{"formula": "MgCe", "sg": "Pm-3m", "expt.": "volume = 29.61 Å³/atom (diffraction)", "xc": "GGA-PBEsol", "volume [Å³ per atom]": 26.8}
{"formula": "MgLa3Zn4", "sg": "R-3m", "xc": "PET-OMat-S (machine-learned potential)", "volume [Å³ per atom]": 25.0}
{"formula": "Sn2Ge5Se5Te2", "sg": "Imm2", "xc": "r²SCAN", "volume [Å³ per atom]": 26.2}
{"formula": "ordered Cd0.6Zn0.4Se0.2Te0.8", "sg": "R3m", "xc": "HSE", "volume [Å³ per atom]": 31.5}
{"formula": "Cs2CeCl6", "sg": "P-3m1", "expt.": "volume = 32.48 Å³/atom (diffraction)", "xc": "r²SCAN", "volume [Å³ per atom]": 33.3}
{"formula": "HfSe2", "sg": "C2/m", "xc": "HSE06+D3(BJ)", "volume [Å³ per atom]": 24.0}
{"formula": "In2Al3GaSe6", "sg": "Cm", "xc": "r²SCAN+D3(BJ)", "volume [Å³ per atom]": 26.5}
{"formula": "RbNaCuP", "sg": "P2_1/m", "xc": "r²SCAN", "volume [Å³ per atom]": 26.0}
{"formula": "beta-TeI", "expt.": "volume = 37.97 Å³/atom (diffraction)", "xc": "rVV10", "volume [Å³ per atom]": 39.5}
{"formula": "ordered SnCd0.75Hg0.25Se2", "sg": "R3m", "xc": "HSE06+D3", "volume [Å³ per atom]": 30.8}
{"formula": "CrNiMo2B2", "sg": "Pnc2", "xc": "r²SCAN", "volume [Å³ per atom]": 10.6}
{"formula": "Rb2ZrBr6", "sg": "Fm-3m", "xc": "r²SCAN", "volume [Å³ per atom]": 34.6}
{"formula": "Cr3Si-type Mo3Si", "expt.": "volume = 14.61 Å³/atom (diffraction)", "xc": "AM05", "volume [Å³ per atom]": 14.3}
{"formula": "Hf8NiGe3", "sg": "P422", "xc": "MACE-MPA-0 (machine-learned potential)", "volume [Å³ per atom]": 19.1}
{"formula": "CoNi2", "sg": "C2/c", "xc": "GGA-PBEsol", "volume [Å³ per atom]": 10.4}
{"formula": "orthorhombic TlO4Cl", "expt.": "volume = 17.02 Å³/atom (diffraction)", "xc": "HSE", "volume [Å³ per atom]": 18.0}
{"formula": "ordered Cd0.25Mg0.25Hg0.25Zn0.25S", "sg": "C2", "xc": "GGA-PBEsol", "volume [Å³ per atom]": 22.9}
{"formula": "TiTaNi2Al2Si2", "sg": "Pmm2", "xc": "HSE12", "volume [Å³ per atom]": 13.8}
{"formula": "Sc3BiN", "sg": "R-3m", "xc": "r²SCAN+SOC", "volume [Å³ per atom]": 18.0}
{"formula": "Mg3Ga", "sg": "R-3m", "xc": "GGA-PBEsol", "volume [Å³ per atom]": 20.0}
{"formula": "Cd6Zn6S9TeSe2", "sg": "P31m", "xc": "Stillinger-Weber (force field)", "volume [Å³ per atom]": 23.4}
{"formula": "Mn4Ir3PtSn4", "sg": "P-43m", "xc": "GGA-PBEsol", "remark": "not the ground state", "volume [Å³ per atom]": 18.7}
{"formula": "Zr2TiCo2Si3", "sg": "Cmc2_1", "xc": "MACE-MPA-0 (machine-learned potential)", "volume [Å³ per atom]": 14.9}
{"formula": "Sr2MgS3", "sg": "P-3m1", "xc": "r²SCAN+D3(BJ)", "volume [Å³ per atom]": 23.6}